According to r2SCAN meta-GGA, ordered Ba₁.₅Sr₀.₅Sb₂O₇ (Amm2, No. 38) has a mean bond length at the Ba site for 6-fold coordination of 2.713 Å.
At the r2SCAN meta-GGA level, Sc₅GeTe₄ (I4/m, No. 87) shows an electronic DOS in a window of about ±0.2 eV centered on the Fermi energy of 0.607 states/eV per atom.
At the WC level, rock-salt TiC (Fm-3m) shows a volume per atom of 10.0 Å³ per atom. As measured, it has a volume of 10.13 Å³/atom (diffraction).
At the r2SCAN meta-GGA level, Pb incorporated on the In sublattice in InRbAs (C2/m, No. 12) (1 in 12) (remark: doubtful) shows an energy of substitution of 0.94 eV.
According to DFT (PBEsol), BiCoTlCl₆ (P312, No. 149) has a C44 of 8.30 GPa, a largest atomic spin magnetic moment of 2.479 Bohr magnetons, a Poisson's ratio (Voigt–Reuss–Hill average) of 0.342, a speed of sound (longitudinal, polycrystalline) of 2.605 km s⁻¹, a shear sound speed (polycrystalline) of 1.278 km s⁻¹ and a Debye temperature (elastic) of 138.6 K.
According to optB88-vdW, nickel monotelluride (I4/m, No. 87) has an electronic DOS in a window of about ±0.2 eV centered on the Fermi energy of 0.702 states/eV per atom.
At the r2SCAN meta-GGA level, a (110)-oriented Al₃Co₂Ti surface (P4/mmm, No. 123) (6.0 Å film) shows an electronic DOS in a window of about ±0.2 eV centered on the Fermi energy of 0.880 states/eV per atom.
At the r2SCAN meta-GGA level, a neutral missing Y atom (next to 2 Al and 2 Se) in AlY₄Se₂ (P2₁/m, No. 11) (28-atom cell, from the pure elements) shows a defect formation enthalpy ΔHf of 2.49 eV.
According to HISS, a (112̄0)-oriented ordered Ga₀.₆Al₀.₄P₀.₈Sb₀.₂ surface (R3m, No. 160) (5.9 Å film) has a calculated direct band gap of 0.924 eV.
At the DFT (PBEsol) level, the (100) surface of CoAgAl2 (I-4m2) (9.1 Å film) shows a specific surface energy of 1.75 J/m2.
At the MACE-MPA-0 (machine-learned potential) level, the (010) surface of RuNiCu (Imm2) (9.0 Å film) shows a specific surface energy of 2.05 J/m2.
According to r2SCAN+D3(BJ)-ATM, In₅NAs₄ (I4̄, No. 82) has a calculated occupied-unoccupied gap of 0.000 eV.
According to HSE06 hybrid DFT, H₄MnPO₅F (P1̄, No. 2) has a calculated largest eigenvalue gap in the neighborhood of the Fermi level of 5.094 eV, a calculated occupied-unoccupied gap of 5.094 eV and a largest atomic spin magnetic moment of 4.460 Bohr magnetons.
At the DFT-LDA level, Ca4Mg3H14 (P31m) shows a calculated largest eigenvalue gap in the neighborhood of the Fermi level of 2.469 eV and a calculated occupied-unoccupied gap of 2.469 eV.
At the N12 level, the (100) surface of Zn3Se2Te (I-4m2) (8.2 Å film) shows an electron affinity χ of 3.49 eV.
According to HSE06 hybrid DFT, neutral As on the Al site (site 1 of 2) in ordered Ga₀.₇₅Al₀.₂₅P₀.₃₇₅As₀.₆₂₅ (Pm, No. 6) (32-atom cell, from the pure elements) (remark: doubtful: it includes the strain energy of another functional's geometry) has a defect formation enthalpy ΔHf of 3.03 eV.